Within r2SCAN+rVV10, BSe in Fmm2 is found to have an E − E(R3m) of 2.20 meV/atom.

Within EAM (force field), Fe₄Pt₃Pd₂ in C2/m is found to have a K0 of 216 GPa.

CuAg₅As₂S₈ in C2 (at p = 2 GPa) was studied in hybrid DFT (HSE06), where its lattice parameter a equals 8.025 Å, its lattice constant b equals 10.62 Å, its unit-cell edge length c equals 8.035 Å, its density equals 4.896 g/cm^3, its mean nearest-neighbour (NN) spacing equals 2.291 Å and its minimum distance from As to its nearest neighbors equals 2.161 Å.

Ba2PbTe3 in P-3m1 (+2% biaxial strain in the (0001) plane, other dimensions held) was studied in DFT (PBEsol), where its harmonic mean of the directional hole effective masses equals 0.532 m₀, its strain-induced change in total energy equals 6.929 meV/atom and its mean biaxial stress (tension positive) equals 1.420 GPa.

Zr2Ta2NbNi in C2/m was studied in PET-OMat-S (machine-learned potential) (remark: without LO-TO splitting), where its highest Γ-point phonon frequency equals 260 1/cm.

BaPbTa₂O₆ in P4/mmm was studied in r2SCAN+rVV10, where its DOS within ~0.2 eV of EF equals 0.336 states/eV per atom.

Within DFT (r2SCAN), GaAl4PAs4 in R3m is found to have a lattice parameter a of 3.984 Å, a unit-cell edge length c of 48.77 Å, a density of 3.777 g/cm^3, a mean nearest-neighbour (NN) spacing of 2.429 Å, a minimum distance from Al to its nearest neighbors of 2.375 Å and a longest Al bond length in the first coordination shell of 2.458 Å.

Within DFT (r2SCAN), Ti3Mo5 in Imm2 is found to have a mean atomic volume of 15.8 Å³ per atom.

Hf4WSe6Te4 in P3m1 was studied in r2SCAN+rVV10, where its density equals 7.891 g/cm^3, its mean nearest-neighbour (NN) spacing equals 2.696 Å, its lattice parameter a equals 3.763 Å, its unit-cell edge length c equals 32.30 Å and its W-site bond length averaged over the 6 nearest neighbours equals 2.685 Å.

Cd₂PbSiP₄ in I-42m (in the unit cell of Cd₂PbSiAs₄) was studied in DFT (PBEsol), where its DOS within ~0.2 eV of EF equals 0.238 states/eV per atom.

C₂₆H₃₄N₄ in P-1 was studied in PET-OMat-S+D3(BJ) (machine-learned potential), where its mean atomic volume equals 7.9 Å³ per atom. As measured, C26H34N4 (P-1) has a volume of 8.30 Å³/atom (173 K, diffraction).

Sr2AgHgBi2 in P3m1 (-0.75% biaxial strain in the (0001) plane) was studied in DFT (PBEsol), where its DOS within ~0.4 eV of EF equals 0.292 states/eV per atom, its strain-induced change in total energy equals 0.699 meV/atom and its mean biaxial stress (tension positive) equals -0.605 GPa.

A sheet of ScAlCl6 (+1.5% biaxial strain in its plane) was studied in DFT (PBEsol), where its ionization energy equals 8.08 eV.

EuCu₂Al₃ in P6/mmm was studied in r2SCAN+SOC (remark: doubtful), where its DOS within ~0.2 eV of EF equals 0.879 states/eV per atom.

Pb₂SnS₃ in Pmmn (biaxially strained by +1% in the (001) plane) was studied in rMS-RPBEl, where its mean atomic volume equals 27.8 Å³ per atom.

Within DFT (PBEsol), Ir6Al5Si in Cmmm (remark: without LO-TO splitting) is found to have a highest Γ-point phonon frequency of 397 1/cm.